Simulation summary

CoNi₂Si₆ (P3̄m1, #164)
functional: RPBE
density of states within about 0.2 eV of the Fermi energy: 0.176 states/eV per atom

InGaSSe (P3m1), +1.2% biaxial strain in the (0001) plane
functional: HSE06@PBE
computed bandgap energy: 0.93 eV

Ti₃AlN₄ (R3̄m, #166)
functional: r²SCAN
density of states within about 0.2 eV of the Fermi energy: 0.369 states/eV per atom
Hill-averaged shear modulus GH: 199.4 GPa
Hill Young's modulus EH: 485.6 GPa
stiffness matrix element C11: 548.8 GPa
stiffness matrix element C12: 148.7 GPa
stiffness matrix element C13: 154.6 GPa

hexagonal WC, +1.5% biaxial strain parallel to (0001)
functional: r²SCAN
atomic volume: 10.6 Å³/atom
observed: unstrained WC (P-6m2): volume 10.38 Å³/atom (diffraction)

CoAu₂AgSn₄ (P2/m, #10)
functional: GGA-PBEsol
magnetic moment: 0.05 μB per atom

Cd4S2SeTe (Pmm2), at 1.5 GPa
functional: rev-vdW-DF2
unit-cell parameter a: 3.837 angstrom
unit-cell parameter b: 3.935 angstrom
c-axis lattice parameter: 12.54 angstrom
density ρ: 6.319 g cm⁻³
average nearest-neighbor distance ⟨dNN⟩: 2.696 angstrom
minimum distance from Se to its nearest neighbors: 2.771 angstrom

Ag2YAuCl6 (Fm-3m)
functional: GGA-PBE
enthalpy of formation: -0.78 eV atom⁻¹

Sc₂AlN₃ (P3̄m1, #164), +2% uniaxial deformation along [11̄00]
functional: GGA-PBEsol
lowest optical phonon frequency at Γ (imaginary shown as negative): 179.2 cm^-1